| formula | symmetry | system | functional | remark | result | experimental value |
|---|---|---|---|---|---|---|
| YSc2N3 | Immm, No. 71 | - | PET-OMat-S (machine-learned potential) | without LO-TO splitting | top optical phonon 532 cm-1 | - |
| Fe5Co2MnNi2 | P4/mmm, No. 123 | - | PET-OMat-S (machine-learned potential) | without LO-TO splitting | top optical phonon 269 cm-1 | - |
| MnFePtNi | Pmmm, No. 47 | - | LDA | - | density of states within about 0.2 eV of the Fermi level 1.302 states/eV per atom; spin polarisation near the Fermi level -11.43 %; largest spin moment on one atom 2.944 μB | - |
| Ag3In2Sn | P4/mmm, No. 123 | - | LDA | - | lowest optical phonon at the zone centre (negative if imaginary) 18.44 cm⁻¹ | - |
| Cu2Cd | P63/mmc, No. 194 | ε_[11-20] = -2%, uniaxial | PBEsol | - | density of states within about 0.4 eV of the Fermi level 0.342 states/eV per atom; energy relative to the unstrained cell 1.855 meV/atom; uniaxial stress, positive in tension -1.856 GPa | - |
| olivine LiCdPO4 | - | - | PBEsol | doubtful | hole mass (harmonic mean over directions) 2.646 m_e | - |
| Mo4S3Se5 | P3m1 | - | HSE03 | - | computed smallest direct gap 1.441 eV | - |
| TaVS5 | P2/m, No. 10 | - | PBEsol | - | mean distance from the S site to its first shell of neighbours 2.341 Å | - |
| SrTi2HfO6 | R32 | - | SevenNet-0 (machine-learned potential) | without LO-TO splitting | top optical phonon 639 cm-1 | - |
| MnFe2Ni9 | P4/mmm | -1% biaxial strain in the (001) plane | PBEsol | - | density of states within about 0.4 eV of the Fermi level 0.851 states/eV per atom; spin polarisation near the Fermi level -33.31 %; largest spin moment on one atom 3.188 μB; energy relative to the unstrained cell 1.871 meV/atom; mean in-plane stress, positive in tension -2.925 GPa | - |
| W | P63/mmc | - | PBE | without LO-TO splitting | top optical phonon 211 cm-1 | - |
| xenotime-type LuAsO4 | - | - | PBEsol | - | volume 12.4 Å³/atom | volume 12.53 Å³/atom (diffraction) |
| SiPS3 | Pc | - | r2SCAN+rVV10 | - | hole mass (harmonic mean over directions) 1.657 m_e | - |
| β-InSe | P63/mmc | +0.8% biaxial strain in the (0001) plane | PBE+D3 | without LO-TO splitting | top optical phonon 224 cm-1 | unstrained InSe (P63/mmc): highest zone-centre phonon 227 cm⁻¹ (micro-Raman at room temperature) |
| Ba3ZrSn2O9 | Cmmm, No. 65 | - | MACE-MPA-0+D3(BJ) (machine-learned potential) | - | volume 14.6 Å³/atom | - |
| Ta2VC3 | Immm, No. 71 | - | PBEsol | - | volume 10.4 Å³/atom | - |
| VW3 | Cmmm, No. 65 | - | PBEsol | - | density of states within about 0.2 eV of the Fermi level 0.476 states/eV per atom; mean Fermi velocity 6.034 10⁵ m/s | - |
| pyrophanite (MnTiO3) | - | - | PBE+U | - | volume 11.2 Å³/atom | volume 10.89 Å³/atom (diffraction) |
| MgHgS2 | R3m, No. 160 | - | rev-vdW-DF2 | doubtful: the gap is so narrow that the bands may be inverted | hole mass (harmonic mean over directions) 0.598 m_e | - |
| PtGe2 | P6/mmm | - | r2SCAN | - | volume 16.9 Å³/atom | PtGe2 (Pnnm): volume 17.39 Å³/atom (diffraction) |
| NaLiS2 | P3m1, No. 156 | biaxially strained by +1.5% in the (0001) plane | rSCAN | - | mean electron mass 0.59 m_e | - |
| NiCd4 | Im-3m, No. 229 | - | PET-OMat-S (machine-learned potential) | - | volume 22.8 Å³/atom | - |
| IrPt2PdSi4 | Pm, No. 6 | - | r2SCAN | - | density of states within about 0.2 eV of the Fermi level 0.225 states/eV per atom | - |
| W3MoSi8 | C2/m | +1.5% uniaxial strain along [010] | PBE | - | density of states within about 0.4 eV of the Fermi level 0.129 states/eV per atom | - |
| AlTaO4 | C2/m, No. 12 | biaxially strained by -3% in the (001) plane | PBE | - | computed smallest direct gap 4.429 eV | - |
| Nd2BiO2 | I4/mmm, No. 139 | biaxially strained by +1% in the (001) plane | PBEsol | - | strain normal to the (001) plane -0.978 % | - |
| NaPdMnF6 | P42nm, No. 102 | - | PBE+U | - | volume 13.8 Å³/atom | - |
| WTiMo2Te8 | Cm, No. 8 | - | LDA | - | density of states within about 0.4 eV of the Fermi level 0.450 states/eV per atom | - |
| AlGa3N4 | Pm-3m, No. 221 | - | WC | - | computed band gap 0.58 eV | AlGa3N4 (alloy, P63mc): band gap 3.95 eV (film, 106 nm, 300 K, spectroscopic ellipsometry) |
| ZrTaCSi | R3m, No. 160 | - | MACE-MPA-0 (machine-learned potential) | - | shear modulus (Hill average) 49.18 GPa; Young's modulus (Hill average) 131.0 GPa; elastic constant C11 261.6 GPa; elastic constant C12 115.2 GPa; elastic constant C13 101.8 GPa; elastic constant C33 120.4 GPa | - |
| SnO2 | - | sheet, +2% uniaxial strain in its plane, at right angles to a shortest lattice vector | PET-OMat-S (machine-learned potential) | - | energy relative to the unstrained cell 4.155 meV/atom; uniaxial stress, positive in tension 2.185 N/m | - |
| MgZn2Te3 | Cm, No. 8 | ε_[100] = +1%, uniaxial | PBEsol | - | lowest optical phonon at the zone centre (negative if imaginary) 37.05 cm⁻¹ | - |